When orthorhombic Rb4I3BrF4 (Amm2) (ε_[001] = +0.5%, uniaxial) is calculated with SCAN+rVV10, the theoretical min. direct gap is 1.979 eV.

We ran hybrid DFT (HSE06) on Na6OTe2 (P-3m1) and found that its theoretical min. direct gap is 2.403 eV.

We ran PBE0 on rhombohedral ZnHg3SeTe3 (R3m) and found that its theoretical min. direct gap is 0.581 eV.

We ran DFT (PBEsol) on monoclinic Rb2NaGaI4 (P2/m) (external pressure of 4 GPa) and found that its theoretical min. direct gap is 2.678 eV.

We ran DFT (LDA) on cubic Sr2CdTeO6 (Fm-3m) (with the lattice vectors of Ba2CdTeO6) and found that its theoretical min. direct gap is 0.962 eV. Experimentally, unstrained Sr2CdTeO6 (P21/c) has a band gap of 3.8 eV (powder, diffuse reflectance).

When SrCaBi2O6 (R3) (-0.75% biaxial strain in the (10-10) plane) is calculated with revPBE0, the theoretical min. direct gap is 4.415 eV, the E(ε) − E(0) is 0.693 meV/atom and the average in-plane normal stress (+ tensile, − compressive) is -0.960 GPa.

When rhombohedral Pb3Sn2Se4Te (R3m) is calculated with DFT (LDA) (remark: doubtful: the gap is so narrow that the bands may be crossed or inverted), the theoretical min. direct gap is 0.065 eV.

When rhombohedral CsCuCl2 (R-3m) is calculated with DFT (r2SCAN), the theoretical min. direct gap is 3.598 eV.

We ran hybrid DFT (HSE06) on rhombohedral ordered Hg0.4Zn0.6S (R3m) (ε_[11-20] = +2%, uniaxial) and found that its theoretical min. direct gap is 1.536 eV, its E(ε) − E(0) is 1.815 meV/atom and its axial stress under uniaxial loading (tensile positive) is 1.300 GPa.

When rock salt strontium monoxide (Fm-3m) (under biaxial strain of -0.8% in the (001) plane) is calculated with hybrid DFT (HSE06), the theoretical min. direct gap is 4.838 eV. In experiments on unstrained SrO (NaCl structure, Fm-3m), the smallest direct gap is 5.79 eV (2 K, at X).

We ran rSCAN on trigonal TiSn3S3Se5 (P3m1) and found that its theoretical min. direct gap is 0.597 eV.

When tetragonal Sr4AsBiO (I4mm) (with the lattice vectors of Sr4PBiO) is calculated with DD-r2SCANH, the theoretical min. direct gap is 2.131 eV.

When tetragonal ordered In0.5Al0.5Sb (P-4m2) (under biaxial strain of -1.6% in the (001) plane) is calculated with DD-RSH-CAM, the theoretical min. direct gap is 1.144 eV.

We ran HSE06+D3(BJ) on trigonal Mg2SeI2 (P-3m1) (with the lattice vectors of Mg2SeBr2) and found that its theoretical min. direct gap is 4.194 eV.

We ran HSEsol on orthorhombic GaAlNP (Pmc2_1) and found that its theoretical min. direct gap is 1.139 eV.

When Bi2In2STe5 (R3m) is calculated with optB88-vdW (remark: doubtful: the gap is so narrow that the bands may be crossed or inverted), the theoretical min. direct gap is 0.607 eV.

We ran revPBE0 on LT-TiPtGe (ε_[111] = +1%, uniaxial) and found that its theoretical min. direct gap is 3.217 eV.

When tetragonal ZnSiN2 (zinc silicon nitride) (I-42d) (under biaxial strain of -0.5% in the (001) plane) is calculated with AK13, the theoretical min. direct gap is 4.188 eV.

We ran DFT (r2SCAN) on orthorhombic GaO (gallium(II) oxide) (Immm) (under biaxial strain of +1.5% in the (001) plane) and found that its theoretical min. direct gap is 2.105 eV.

When tetragonal AgAlSiSe4 (I-4) is calculated with HISS, the theoretical min. direct gap is 3.713 eV.

When trigonal ZrPt2S2Se4 (P3m1) is calculated with HISS, the theoretical min. direct gap is 1.156 eV.

We ran hybrid DFT (HSE06) on rhombohedral BeZn3S4 (R3m) (uniaxial ε_[1-100] = +2.4%, ε_⊥ = 0) and found that its theoretical min. direct gap is 3.679 eV.

We ran DD-RSH-CAM on pyrochlore Lu2Hf2O7 (Fd-3m) and found that its theoretical min. direct gap is 5.612 eV.

When triclinic GaTeH (P-1) is calculated with r2SCAN+rVV10, the theoretical min. direct gap is 1.874 eV.

We ran PBEsol+D3 on α-quartz GeO2 (P3121) (+1.6% uniaxial strain along [1-100]) and found that its theoretical min. direct gap is 3.543 eV. When unstrained GeO2 (hexagonal, quartz type, P3121) is measured, the band gap is 6.6 eV.

We ran SCAN+rVV10 on monoclinic InMoO4F (C2/m) (ε_[001] = +3%, uniaxial) and found that its theoretical min. direct gap is 4.414 eV.

When chalcopyrite CuBSe2 (I-42d) is calculated with MS-PBEl, the theoretical min. direct gap is 1.694 eV.

When trigonal MgZn2O3 (P3m1) (under biaxial strain of +1% in the (0001) plane) is calculated with hybrid DFT (HSE06), the theoretical min. direct gap is 2.815 eV. Measurements on MgZn2O3 (alloy, P63mc) find a band gap of 3.99 eV (film, optical transmission).

We ran OFR2 on hexagonal BaPdO3 (P6_3/mmc) and found that its theoretical min. direct gap is 1.762 eV.

We ran hybrid DFT (HSE06) on rhombohedral CdB2GeO6 (R-3) and found that its theoretical min. direct gap is 5.770 eV, its harmonic mean of the directional hole effective masses is 1.607 mₑ, its Hill-averaged shear modulus G_H is 74.20 GPa, its Young's modulus (Voigt–Reuss–Hill average) is 193.1 GPa, its C11 is 366.5 GPa and its C12 is 127.1 GPa.

We ran hybrid DFT (HSE06) on Ge7SSe5Te (R3m) and found that its theoretical min. direct gap is 0.503 eV.

We ran hybrid DFT (HSE06) on scheelite-type YVO4 (I41/a) and found that its theoretical min. direct gap is 4.535 eV. Experiment gives YVO4 (I41/amd) an optical gap of 4.0 eV (absorption edge, approximate).